First-principles data

Formula; Space group; System; measured; Theory; Cell volume per atom [Å^3/atom]
C4H12Ag2N4O8Pt; P21/c; at 1 GPa; C4H12Ag2N4O8Pt (P21/c) at ambient pressure: volume = 10.39 Å³/atom (120 K, diffraction); HSE06+D3; 10.0
ordered Ge₀.₇₅Sn₀.₂₅C; Pm, No. 6; -; -; GGA-PBEsol; 14.0
In4Sn3PbTe4; Pm; -; -; rVV10; 38.1
CdZnTiSe₄; I4̄, No. 82; -; -; SG4; 25.4
ordered Hf₀.₂₅Zr₀.₇₅S₀.₂₅Te₁.₇₅; P3m1, No. 156; -; -; rev-vdW-DF2; 28.9
HfTiGe; P4/nmm, No. 129; +3% biaxial strain in the (110) plane; -; rMS-RPBEl; 18.5
TiPd₂Ag₄; C2/m, No. 12; at 20 GPa; -; GGA-PBEsol; 14.2
Ca3Sc2O6; I4/mmm; -; -; HSE; 13.8